Simulation summary

At the r2SCAN+rVV10 level, Sc₂TiZn in #123 shows a heat of formation of -0.1 eV/atom.
According to PET-OMat-S (machine-learned potential), Au2ZnGeTe4 in I-4 has a heat of formation of -0.2 eV/atom.
According to optB88-vdW, Ti3N in R-3c (remark: doubtful: it includes the strain energy of another functional's geometry) has a heat of formation of -1.1 eV/atom.
At the HSEsol level, CuZn₂BS₄ in #82 shows an elastic stiffness constant C33 of 139.2 GPa, an elastic stiffness constant C44 of 63.36 GPa, a highest Gamma-point phonon wavenumber of the calculated cell of 665.9 cm^-1, a VRH Poisson's ratio of 0.293, a longitudinal sound velocity vl (polycrystalline) of 6.239 km s⁻¹ and a vt (polycrystal) of 3.377 km s⁻¹.
According to PBEsol0, K₄AgCl₅ in #166 has a lowest optical phonon frequency at Γ (imaginary shown as negative) of 39.87 cm^-1.
According to HSE, wurtzite ZnSe in #186 has a theoretical band gap of 2.5 eV. In the lab, ZnSe (P63mc) shows a band gap of 2.8 eV (wurtzite, 0 K, direct).
At the r²SCAN level, LuAgSn in #186 shows a crystal density of 9.755 g/cc, a mean NN distance of 2.852 Å, a lattice constant a of 4.655 Å, a unit-cell edge length c of 7.286 Å and an average distance from the Lu site to its 14 nearest neighbors of 3.318 Å. Measurements on it find a = 4.635, c = 7.232 Å (Guinier X-ray powder diffraction).
According to HSE06+D3, LiH₄WNS₄ in #82 has a volume per atom of 17 A^3/atom.